Experiment gives SiC (P63mc) an electronic permittivity of 6.84 (along c, long-wavelength limit of Cauchy fit to measured indices). DFT (PBE) gives 2H-SiC (P63mc, hexagonal) an ε∞ (isotropic average) of 7.019.

DFT (PBEsol) gives stannite GaZn2CuS4 (+2% uniaxial strain along [001], other dimensions held) (remark: doubtful) an ε∞ (isotropic average) of 7.337 and a long-wavelength index of refraction (isotropic average) of 2.709.

DFT (PBE) predicts that InAl3P2As2 (Pm) (remark: doubtful) has an ε∞ (isotropic average) of 9.730 and a long-wavelength index of refraction (isotropic average) of 3.119.

DFT (PBEsol) gives AuK2As (Cmcm, orthorhombic) (+2% biaxial strain in the (001) plane, other dimensions held) (remark: doubtful) an ε∞ (isotropic average) of 7.597 and a long-wavelength index of refraction (isotropic average) of 2.756.

When HAlO2 (phase not stated) is measured, the refractive index is 1.65 (at 589 nm, mean index; made by steam hydration of Al2O3; neither diaspore nor boehmite). PBE+D3(BJ) predicts that δ-HAlO2 (Pmn21, orthorhombic) has an ε∞ (isotropic average) of 3.207 and a long-wavelength index of refraction (isotropic average) of 1.791.

DFT (PBE) predicts that AlBN2 (P3m1, trigonal) (-2.4% biaxial strain in the (0001) plane, other dimensions held) has an ε∞ (isotropic average) of 4.879.

DFT (PBE) predicts that SnGe3O8 (Cmmm) (remark: doubtful) has an ε∞ (isotropic average) of 4.731 and a long-wavelength index of refraction (isotropic average) of 2.175.

As measured, unstrained LiCl (NaCl structure, Fm-3m) has an electronic permittivity of 2.75 (290 K). DFT (PBEsol) gives LiCl (P63mc) (+1.6% uniaxial strain along [0001]) an ε∞ (isotropic average) of 2.485.

PBE+D2 predicts that AlBNP (P-6m2, hexagonal) (remark: doubtful) has an ε∞ (isotropic average) of 11.30.

DFT (PBEsol) gives ordered Hf0.25Ti0.75O2 (Immm, orthorhombic) an ε∞ (isotropic average) of 7.037 and a long-wavelength index of refraction (isotropic average) of 2.653.

r2SCAN meta-GGA gives ordered Sc0.5In0.5N (R-3m, rhombohedral) (-2.4% biaxial strain in the (0001) plane, other dimensions held) an ε∞ (isotropic average) of 7.833.

When unstrained Si3N4 (P63/m) is measured, the electronic permittivity is 4. r2SCAN meta-GGA gives beta-Si3N4 (+2.4% biaxial strain in the (0001) plane) an ε∞ (isotropic average) of 4.078.